First-principles data

DFT-LDA predicts that AlBN2 (Pmm2) (at 4 GPa) has a cell volume per atom of 10 Å^3/atom. r2SCAN+rVV10 predicts that AlAsBSb (R3m, #160) has an E_form of 0.3 eV/atom. DFT (PBEsol) gives ordered Sn0.5Ge0.5C (Cm, #8) ((001) in-plane biaxial strain of +0.5%) a harmonic mean of the directional hole effective masses of 0.373 mₑ, an energy relative to the unstrained structure of 0.748 meV/atom and a ⟨σ_∥⟩ (tension positive) of 1.987 GPa. r2SCAN meta-GGA predicts that iron arsenide (P63/mmc, #194) (remark: not the ground state; doubtful) has a cell volume per atom of 15 Å^3/atom. Experimentally, FeAs (Pnma) has a volume of 13.81 Å³/atom (diffraction). PET-OMat-S (machine-learned potential) gives As2ScV (R-3m, #166) an E_form of -0.8 eV/atom. HSE06 hybrid DFT predicts that vanadium disulfide (Imma, #74) has a magnetic moment per atom of 0.3 μ_B/atom. DFT (PBEsol) predicts that Ga2Al3As5 (C2) has a static dielectric constant ε_0 of 13. PET-OMat-S (machine-learned potential) gives a sheet of PbO (-1.5% uniaxial strain in its plane, at right angles to a shortest lattice vector) an energy relative to the unstrained structure of 0.383 meV/atom and an in-plane uniaxial stress (+ tensile, − compressive) of -0.138 N/m. r2SCAN meta-GGA predicts that thortveitite-type nickel pyroarsenate has a maximum atom-resolved spin moment of 1.710 μ_B. PET-MAD-S 1.6 (machine-learned potential) gives Ge4HfNb (F222, #22) (remark: without LO-TO splitting) a maximum zone-center phonon frequency (no LO-TO splitting) of 249 cm^-1. DFT (PBEsol) gives a two-dimensional (2D) nanosheet of BiInSb2Te6 (ε_biax = -1.2% in plane) (remark: doubtful) an ionization energy of 4.8 eV. DFT (PBEsol) gives tetragonal PTO (uniaxial strain ∥ [110]: +0.8%) a cell volume per atom of 13 Å^3/atom. Measurements on unstrained PbTiO3 (P4mm) find a volume of 12.67 Å³/atom (158 K, diffraction).